We ran hybrid DFT (HSE06) on RhCo5 (space group P4/mmm) (lattice fixed to that of RhCu5) and found that its electronic density of states near the Fermi level (within about 0.2 eV) is 0.509 states/eV per atom, its spin polarization near the Fermi level is -57.06 % and its largest local magnetic moment (spin contribution) is 2.149 μ_B.

When InN (space group F-43m) (+2.4% uniaxial strain along [111]) is calculated with DFT (LDA), the average volume per atom is 15.3 Å3/atom. When unstrained InN (P63mc) is measured, the volume is 15.39 Å³/atom (diffraction).

We ran DFT-PBEsol on chalcopyrite ZnSnP2 and found that its lowest zone-center optical phonon frequency (negative if imaginary) is 79.62 1/cm, its κl,avg (300 K) is 38.98 W/(m·K), its lattice thermal conductivity perpendicular to the c axis at 300 K is 38.10 W/(m·K), its κL,c(300 K) is 40.74 W/(m·K) and its average lattice thermal conductivity of the isotopically pure crystal at 300 K is 44.95 W/(m·K). In the lab, it shows a thermal conductivity of 4.2 W/(m K) (polycrystal, 300 K, flash thermal diffusivity).

When ScAlN2 (space group I4_1/amd) (+1.5% equibiaxial strain in (001)) is calculated with AM05, the theoretical Eg (direct) is 0.883 eV.

When stannite Cu2ZnSiTe4 (space group I-42m) (+2.4% equibiaxial strain in (100)) is calculated with BEEF-vdW (remark: doubtful: the gap is so narrow that the bands may be crossed or inverted), the theoretical VBM–CBM gap is 0.04 eV. In experiments on unstrained Cu2ZnSiTe4 (tetragonal, I-42m), the band gap is 1.47 eV.

We ran DFT-PBEsol on Li2HgSnSSe3 (space group Cm) and found that its conduction-band effective mass is 0.14 m0.

When Hf3InN4 (space group Pm-3m) is calculated with RPA@r²SCAN, the mixing enthalpy with respect to Fm-3m HfN and Fm-3m InN is 137.1 meV atom⁻¹.

We ran DFT (r2SCAN) on Fe3Al (space group Fm-3m) and found that its lattice constant a is 5.788 Å, its calculated density is 6.662 g/cc, its ⟨dNN⟩ is 2.506 Å, its shortest Fe nearest-neighbour distance is 2.506 Å and its longest Fe–neighbour distance in the first coordination sphere is 2.506 Å. As measured, it has a = 5.792 Å (BiF3 type (D03)) and a density of 6.72 g/cm³.

We ran r²SCAN+D3(BJ) on SrCaPd2O6 (space group Amm2) and found that its E_f is -1.68 eV atom⁻¹.

When La2Zn2I (space group P-6m2) is calculated with DFT-PBEsol, the lowest zone-center optical phonon frequency (negative if imaginary) is 84.49 1/cm, the ρph(300 K) in the ab plane is 92.97 uOhm cm, the phonon-induced electrical resistivity in the c direction at 300 K is 63.50 uOhm cm, the electron-phonon mass enhancement parameter λ is 0.603 and the electron MFP at 300 K is 2.747 nm.

We ran PET-OMat-S (machine-learned potential) on W2Co3Al (space group Cmmm) (remark: without LO-TO splitting) and found that its maximum zone-center phonon frequency (no LO-TO splitting) is 420 1/cm.

When MgZn4STe4 (space group I-4) is calculated with DFT (r2SCAN), the static dielectric constant κ is 9.8.

When Fe2Co (space group I4/mmm) (at p = 4 GPa) is calculated with DFT (r2SCAN), the lowest zone-center optical phonon frequency (negative if imaginary) is 254.4 1/cm.

When SnPb4Se4Te (space group R3m) is calculated with DFT (LDA) (remark: without LO-TO splitting), the maximum zone-center phonon frequency (no LO-TO splitting) is 153 1/cm.

When NaLiH4O2BrI (space group Pm) (at p = 8 GPa) is calculated with hybrid DFT (HSE06), the theoretical Eg (direct) is 5.459 eV.

We ran DFT-PBEsol on rock-salt BaO and found that its bulk modulus B is 78 GPa. As measured, BaO (Fm-3m) has a bulk modulus of 66.2 GPa (6-coordinated).